DFT results

Crystal; Space group; System; Theory; Result; lab value
Li3As; Fm-3m; -; r2SCANh; cell volume per atom 14 Å³/atom; Li3As (P63/mmc): volume 16.27 Å³/atom (diffraction)
AlSe; R3m; start: r²SCAN; GW (G₀W₀@r2SCAN); calculated bandgap energy 2.4 eV; -
MnTcI2Br4; P1; -; r2SCAN+U; density ρ 4.50 g/cm3; -
Zr2FeAl3; P63/mmc; -; r²SCAN; calculated bandgap energy 0.0 eV; -